Compound  Space group  System  Theory  Remark  Computed band-gap energy [eV]  observed
RbICl  P-1, no. 2  -  SCAN0  -  3.87  -
CdSiN2  I-42d  -  LDA  -  1.96  -
HgMoO4  C2/c  +0.8% uniaxial strain along [100]  r²SCAN0  -  4.52  -
antiperovskite Mg$_3$NBi  -  -  LDA  -  0.60  -
YAgCuIn  Imm2, no. 44  -  HSE06  -  0.00  -
SrLaAuIn  F-43m  -  HSE06  -  0.00  -
K$_2$Li$_2$SeTe  P4mm, no. 99  under uniaxial strain of -1.2% in the [110] direction  LDA  -  2.43  -
TiSnS$_4$  P3m1, no. 156  biaxial ε$_∥$ = -1%, (0001) plane  HLE16  -  0.54  -
Ag$_4$AuSn  C2, no. 5  uniaxial [001] strain of -3.6%, laterally clamped  BEEF-vdW  -  0.00  -
Ge$_2$BiSbSe$_5$  Cm, no. 8  -  r²SCAN  -  0.21  -
Y2CS  R3m  -  GLLB-SC  -  1.39  -
CuAlBr$_4$ (cuprous aluminum tetrabromide)  I-4, no. 82  -  SOGGA  -  2.44  CuAlBr4 (P-42c): optical gap = 4.39 eV (powder, diffuse reflectance onset)
Hf$_2$SnGeO$_8$  Cmmm, no. 65  -  HSE06  -  3.75  -
La$_6$MoO$_{12}$  R-3, no. 148  biaxial ε$_∥$ = -0.75%, (10-10) plane  HSE06  -  3.70  -
CuAlSTe  Cc, no. 9  -  r²SCAN  -  1.82  -
Te$_2$As$_2$S  R-3m, no. 166  at 4 GPa  LDA (VWN)  -  0.25  -
Cd$_3$SnSe$_4$  I-42m, no. 121  under uniaxial strain of +2% in the [100] direction  HSE06  -  1.56  -
MgGeP$_2$ (magnesium germanium diphosphide)  I-42d, no. 122  -  HSE06  -  2.12  MgGeP2 (sphalerite, F-43m): band gap = 2.0 eV
MgGeBi2  I-42d  -  PBEsol  -  0.00  -
SnPtS$_2$Te$_2$  P2/m, no. 10  uniaxial [100] strain of -3.6%, laterally clamped  optB88-vdW  -  0.00  -
Cd$_3$HgZn$_2$Te$_6$  Cm, no. 8  biaxial ε$_∥$ = +2%, (100) plane  PBEsol  -  0.39  -
Be$_3$ZnSe$_4$  P-43m, no. 215  at 8 GPa  LDA  -  2.32  -
Sc$_3$In$_3$GaN$_7$  R3m, no. 160  biaxial ε$_∥$ = -0.5%, (0001) plane  r²SCAN+D3(BJ)-ATM  -  1.01  -
CeLiGe  P6$_3$/mmc, no. 194  -  HISS  -  0.00  -
Ti$_2$Pt$_2$PbSi  R3m, no. 160  -  PBE0  -  1.76  -
SrCuIn$_2$Ge  I4mm, no. 107  -  MS2  -  0.00  -
MgMn3Se3Te  P3m1  -  HSE06  not the ground state  1.27  -
RbSc2Cl7  Cmmm  +1.5% biaxial strain in the (001) plane  GW (G0W0 from HSE06)  -  5.50  -
ScZr$_3$Ge$_2$  P-4m2, no. 115  -  HSE03  -  0.00  -
Li2TlRhO4  P2/m  -  r²SCAN+D3(BJ)-ATM  -  1.08  -
PtSiS  Pca2$_1$, no. 29  -  PBEsol+SOC  -  1.06  -
SnHgSe$_2$  P6$_3$mc, no. 186  -  rVV10  -  0.15  -